DFT results

We ran HSE06+D3 on C₂₀H₁₄N₂ (P-1, #2) and found that its theoretical energy band gap is 2.85 eV.

We ran DD-r2SCANH on C26H12S8 (P-1) (at 1 GPa) and found that its theoretical energy band gap is 2.47 eV.

We ran r2SCAN on Mg₂Cd₅S₇ (R3m, #160) and found that its theoretical energy band gap is 1.93 eV.

We ran HISS on CoIn₂ (Fddd, #70) (-1.5% uniaxial strain along [001]) and found that its theoretical energy band gap is 0.00 eV.

When La₅SbBi₄ (I4/m, #87) (+1% uniaxial strain along [001]) is calculated with r2SCAN, the theoretical energy band gap is 0.00 eV.

We ran SOGGA on ZrPd₂Ga (Fm-3m, #225) and found that its theoretical energy band gap is 0.00 eV.

When NaHgSe (C2/m, #12) (-1% uniaxial strain along [001]) is calculated with HSE06, the theoretical energy band gap is 1.88 eV.

We ran LDA on Hf₂PdAs₄ (P-4m2, #115) and found that its theoretical energy band gap is 0.00 eV.

When N (nitrogen) (P-1, #2) (at 3 GPa) is calculated with B3PW91, the theoretical energy band gap is 8.57 eV. In experiments on N2 (Pa-3), the optical gap is 8.5 eV (film, 6 K, VUV absorption).

We ran HSE06 on GeSi7 (R-3m) (+1.6% biaxial strain in the (0001) plane) and found that its theoretical energy band gap is 0.00 eV.

When C₇H₁₂Cl₆N₆O₆ (C2, #5) (at 1 GPa) is calculated with TASK, the theoretical energy band gap is 4.89 eV.

We ran GLLB-SC on SnCl₂F (I4/mmm, #139) (at 2 GPa) and found that its theoretical energy band gap is 2.03 eV.